{"compound": "PtSeTe(101̄0) surface", "space_group": "P3̄m1, #164", "system": "13.6 Å film", "method": "DFT (PBEsol)", "E_surf [J/m^2]": 0.73}
{"compound": "A15 Mo₃Ir", "system": "Pt(Ir), 12.5% Pt", "method": "rSCAN", "DOS within ~0.4 eV of EF [states/eV per atom]": 1.062}
{"compound": "GaInN2", "space_group": "P3m1", "method": "PBEsol+D3", "theoretical band gap Eg [eV]": 0.34, "observed": "In0.5Ga0.5N (alloy, wurtzite, P63mc): band gap 1.75 eV (film, 295 K, optical absorption)"}
{"compound": "TiTa", "space_group": "Cmmm, #65", "method": "EAM (force field)", "cell volume per atom [Å³ per atom]": 17.9}
{"compound": "ilmenite-type MgSnO₃(0001) surface", "system": "4.8 Å film", "method": "DFT (PBE)", "EA [eV]": 2.59}
{"compound": "MgHfN₂", "space_group": "I4̄2d, #122", "system": "In(Hf), 1 in 8", "method": "DFT (PBE)", "total spin magnetic moment of the cell [Bohr magnetons]": 0.934, "largest on-site spin moment [Bohr magnetons]": 0.117}
{"compound": "α-quartz SiO₂(0001) surface", "space_group": "P3₂21, #154", "system": "5.5 Å film", "method": "HSE06@PBE", "theoretical band gap Eg [eV]": 5.43, "observed": "bulk SiO2 (quartz, P3121): band gap 9.0 eV (approximate)"}
{"compound": "α-SnSe", "space_group": "Pnma, #62", "system": "2D slab, 2 layers", "method": "HSE06 hybrid DFT", "theoretical band gap Eg [eV]": 1.32, "observed": "SnSe (alpha phase monolayer, staggered black-phosphorus type, Pnma): band gap 2.12 eV (monolayer, film, 4.2 K, scanning tunneling spectroscopy)"}